First-principles data

Mg₆ZnBe₅Si₆O₂₄ in P1, No. 1 was studied in r2SCAN, quasi-harmonic to first order, where its αV/3 at 300 K (r2SCAN) equals 2.1 ×10⁻⁶ K⁻¹, its mean linear CTE (300–1000 K, r2SCAN) equals 4.2 ×10⁻⁶ K⁻¹, its mode-averaged Grüneisen parameter at 300 K calculated with the r²SCAN functional equals 0.37 and its r2SCAN thermal pressure coefficient at 300 K equals 0.89 MPa/K.

Within r²SCAN, FeBe₂ in Fd-3m, No. 227 is found to have a highest magnetic moment on any atom of 2.42 μB, a volume magnetization μ0M of 0.96 T, an absolute DOS spin polarization at EF of 35 % and a ferromagnetic stabilization energy relative to the lowest competing magnetic order of 108 meV per magnetic atom. Experiment gives FeBe2 (P63/mmc) a net moment of 0.647 μB/atom (at 5 K, by magnetisation measurements).

A (10-14) slab of MoRuP₂ in P6₃/mmc, No. 194 was studied in r²SCAN, where its E_vac − EF equals 4.99 eV.

CsTiWO₄(AsO₄) in P3, No. 143 was studied in r²SCAN, where its r2SCAN electronic dielectric constant equals 3.23.

Within r2SCAN+U, VMoO₅F in P2₁, No. 4 is found to have a shear modulus of elasticity of 31 GPa and a Young's modulus E of 72 GPa.

Ra₂Hf₂Si₃O₁₂ in P2₁3, No. 198 was studied in r²SCAN, where its crystal density equals 6.49 g/cc and its cohesive energy Ec equals 6.74 eV/atom.

skutterudite NiAs₃ was studied in r²SCAN, where its crystal density equals 6.50 g/cc, its decomposition energy ΔEd (compound minus competing phases) equals 18 meV per atom, its cohesive energy Ec equals 3.51 eV/atom and its density of states at the Fermi level equals 0.59 per eV per atom. In the lab, it shows a density of 6.43 g/cm³ (skutterudite).

BaFe2O4 in P21 (temperature: 300) was studied in Boltzmann equation in PET-OMat, on a structure that the potential relaxed and DFT didn't, where its relative weight of the Wigner coherence term in κ_lat at 300 K (BTE with an ML interatomic potential) equals 37.11 %, its MLIP-BTE ratio of four-phonon to total scattering for heat-conducting modes at T = 300 K equals 15.0 %, its phonon mean-free-path at a normalised accumulated thermal conductivity of 0.5 at 300 K (Peierls–Boltzmann equation, ML interatomic potential) equals 13.2 nm, its MLIP lattice thermal conductivity in the a direction at 300 K from the phonon BTE equals 1.19 W/m·K, its lattice thermal conductivity κb at 300 K from BTE calculations with an ML potential equals 1.06 W/m·K and its c-axis lattice thermal conductivity at 300 K from the Boltzmann transport equation with a machine-learned potential equals 1.06 W/m·K.